Calculated properties

Formula  Symmetry  System  Theory  Result  experiment
monoclinic La3EuO4Se2  No. 6  U: 5, valence: 3  r2SCAN+U, with Eu³⁺ and U = 5 eV  position of the highest occupied 4f level (r2SCAN+U) -5.4 eV; bottom of the unoccupied 4f states (r2SCAN+U) 0.4 eV  -
orthorhombic ReBr4  No. 65  -  r2SCAN+rVV10  maximum atomic magnetic moment μ_max 1.68 Bohr magnetons; saturation magnetisation μ_0M_s 0.00 T; absolute spin polarisation at the Fermi level 0.0 %; lowest energy among non-FM spin configurations, referenced to FM -19.3 meV per magnetic atom  -
triclinic PbS2O3  No. 2  -  DFT (PBE)  E_form -1.0 eV atom⁻¹  PbS2O3 (Pbca): formation enthalpy -145.6 kcal/mol
CsAuF6  F-43m  -  DFT (r2SCAN)  K_0 7 GPa  -
RhPdAs  Pnma  compare: mixture  RPBE  RPBE equilibrium volume 15.70 Å^3/atom; RPBE formation energy -0.414 eV atom⁻¹  -
KLaO2  R-3m  -  hybrid DFT (HSE06)  calculated E_g^dir 5.23 eV  -
rhombohedral graphite (C)  R-3m  -  r2SCAN+rVV10  crystallographic density D_x 2.28 g/cm3; ΔE vs. competing phases 0 meV atom⁻¹; cohesive energy 7.71 eV atom⁻¹; density of states at the Fermi level 0.00 per eV per atom  C (graphite, P63/mmc): density 2.25 g/cm³ (fibre); C (phase not stated): cohesive energy 7.39 eV per atom (heat of sublimation)
rhombohedral CuS  No. 166  -  DFT (r2SCAN)  cell volume per atom 17 Å^3/atom  CuS (P63/mmc): volume 17.04 Å³/atom (diffraction)
tetragonal Mn2Au3  No. 139  -  DFT (r2SCAN)  G-modulus 35 GPa; Young's modulus (Y) 95 GPa  -
hexagonal Ta2CN  No. 194  -  DFT (r2SCAN)  calculated VBM–CBM gap 0.0 eV  -
orthorhombic perovskite CsSrCl3  -  -  hybrid DFT (HSE06)  calculated VBM–CBM gap 6.7 eV  -
rhombohedral Bi3Sb2Te4I  No. 160  -  r2SCAN+D4  E_form -0.2 eV atom⁻¹  -
KYSe2  R-3m  -  GW (G₀W₀@r2SCAN)  calculated VBM–CBM gap 3.6 eV  -
monoclinic Fe2O3  No. 15  -  DFT (PBE)  cell volume per atom 17 Å^3/atom  Fe2O3 (R-3c): volume 10.06 Å³/atom (diffraction)
K3Ni2F8  Cmmm  -  r2SCAN+U  total magnetic moment per atom 0.0 μB/atom  -
cubic Li2AgBi  No. 216  -  DFT (r2SCAN)  E_form -0.4 eV atom⁻¹  -
1T-ZrSe2  -  -  diffusion Monte Carlo on cohesion (with LDA's fixed nodes)  DMC cohesive energy 5.28 eV atom⁻¹  cohesive energy 5.09 eV per atom (heats of formation)
monoclinic Ra2LaBiO6  No. 12  -  DFT (r2SCAN)  cell volume per atom 18 Å^3/atom  -
hexagonal RbAgSe  No. 194  -  DFT (r2SCAN)  total magnetic moment per atom 0.0 μB/atom  -
LaRhC2  Amm2  -  DFT (r2SCAN)  cell volume per atom 15 Å^3/atom  -
Mn2NH2  C2/m  -  DFT (r2SCAN)  calculated VBM–CBM gap 0.0 eV  -
orthorhombic TlBeF3  No. 62  -  r2SCAN+rVV10  crystallographic density D_x 6.07 g/cm3; ΔE vs. competing phases -8 meV atom⁻¹; cohesive energy 4.70 eV atom⁻¹  -
InCl  Pnma  -  DFT (PBE)  total magnetic moment per atom 0.0 μB/atom  -
monoclinic LiInS2  No. 8  -  r2SCANh  calculated VBM–CBM gap 2.6 eV  LiInS2 (Pna21): band gap 3.56 eV (298 K)